BEEF-vdW predicts that substitutional N on the O site (site 3 of 5) in zinc molybdate (space group #12) (1 in 16) (remark: doubtful) has a computed largest Eg near the Fermi energy of 1.688 eV. As measured, undoped ZnMoO4 (wolframite, P2/c) has a band gap of 3.22 eV.
r2SCAN predicts that a neutral In interstitial in In4Al3PAs6 (space group R3m) (42-atom cell) (remark: doubtful) has a computed largest Eg near the Fermi energy of 0.525 eV.
DD-r2SCANH gives substitutional Mo on the Ta site in SbTaO4 (space group #52) (1 in 8) (remark: doubtful) a computed largest Eg near the Fermi energy of 2.523 eV. In experiments on undoped SbTaO4 (phase not stated), the band gap is 3.7 eV (powder).
r2SCAN+D3(BJ) gives Br substituting for O (6-fold site) in tetragonal SrTiO3 (space group I4/mcm) (1 in 24) a computed largest Eg near the Fermi energy of 2.232 eV and a computed HOMO-LUMO gap of 0.000 eV. Experimentally, SrTiO3 (perovskite, I4/mcm) has a band gap of 3.25 eV (single crystal, 8 K, time-gated photoluminescence).